{"compound": "1T-HfSe2", "space_group": "P-3m1", "method": "SevenNet-0+D3(BJ) (machine-learned potential)", "average volume per atom [Å³ per atom]": 24.1}
{"compound": "K8TiPbO8", "space_group": "P1", "method": "AM05", "average volume per atom [Å³ per atom]": 20.0}
{"compound": "face-centered cubic iridium", "method": "SCAN", "average volume per atom [Å³ per atom]": 13.8, "observed": "volume = 14.15 Å³/atom (diffraction)"}
{"compound": "Mn3Sn", "space_group": "P63/mmc", "method": "DFT (PBE)", "average volume per atom [Å³ per atom]": 13.9, "observed": "volume = 15.77 Å³/atom (diffraction)"}
{"compound": "MoW2GeSi5", "space_group": "Cm", "method": "DFT (PBE)", "average volume per atom [Å³ per atom]": 14.1}
{"compound": "TiHfTaNbO8", "space_group": "P-1", "method": "SevenNet-0 (machine-learned potential)", "average volume per atom [Å³ per atom]": 12.0}
{"compound": "Fe3NiB2", "space_group": "Fmm2", "method": "DFT (PBEsol)", "average volume per atom [Å³ per atom]": 8.7}
{"compound": "NbV2As", "space_group": "Ama2", "method": "r2SCAN meta-GGA", "average volume per atom [Å³ per atom]": 14.4}
{"compound": "w-BN", "space_group": "P63mc", "method": "r2SCAN+D4", "average volume per atom [Å³ per atom]": 5.9, "observed": "BN (F-43m): volume = 5.91 Å³/atom (diffraction)"}
{"compound": "SnSi2", "space_group": "I-4m2", "method": "DFT (PBEsol)", "average volume per atom [Å³ per atom]": 24.4}
{"compound": "IrPtAl3", "space_group": "P3m1", "method": "MACE-MPA-0 (machine-learned potential)", "average volume per atom [Å³ per atom]": 16.1}
{"compound": "BiSbTe3", "space_group": "Cm", "method": "PET-MAD-S 1.6+D3(BJ) (machine-learned potential)", "average volume per atom [Å³ per atom]": 34.0}
{"compound": "ordered Si0.75Ge0.25O2", "space_group": "C2/m", "method": "DFT (PBE)", "average volume per atom [Å³ per atom]": 8.5}
{"compound": "ZrSn3Se8", "space_group": "P-3m1", "method": "PET-OMAD-S+D3(BJ) (machine-learned potential)", "average volume per atom [Å³ per atom]": 23.6}
{"compound": "Sr2Pd4As2BiP", "space_group": "P4mm", "method": "r2SCAN meta-GGA", "average volume per atom [Å³ per atom]": 20.9}
{"compound": "GaSc3O6", "space_group": "R3", "method": "MACE-MPA-0 (machine-learned potential)", "average volume per atom [Å³ per atom]": 11.5}
{"compound": "AlInGa2O6", "space_group": "R3", "method": "DFT (PBE)", "average volume per atom [Å³ per atom]": 10.4}
{"compound": "Pd4Pt2Ge3", "space_group": "Amm2", "method": "r2SCAN meta-GGA", "average volume per atom [Å³ per atom]": 15.3}
{"compound": "RuPd2NiSi8", "space_group": "Cm", "method": "DFT (PBEsol)", "average volume per atom [Å³ per atom]": 14.8}
{"compound": "Hf2NbN3", "space_group": "P-3m1", "method": "DFT (PBE)", "average volume per atom [Å³ per atom]": 11.4}
{"compound": "HfO2", "space_group": "Pca21", "method": "PET-MAD-S 1.6 (machine-learned potential)", "average volume per atom [Å³ per atom]": 11.1, "observed": "HfO2 (P21/c): volume = 11.53 Å³/atom (diffraction)"}
{"compound": "ordered Hf0.5Zr0.5As2", "space_group": "Pmn21", "method": "MACE-MPA-0 (machine-learned potential)", "average volume per atom [Å³ per atom]": 19.0}
{"compound": "anti-ThCr2Si2-type Gd2BiO2", "method": "MACE-MPA-0 (machine-learned potential)", "average volume per atom [Å³ per atom]": 21.2}
{"compound": "NaCl-type tin selenide", "method": "DFT-LDA", "average volume per atom [Å³ per atom]": 25.5, "observed": "volume = 27.27 Å³/atom (diffraction)"}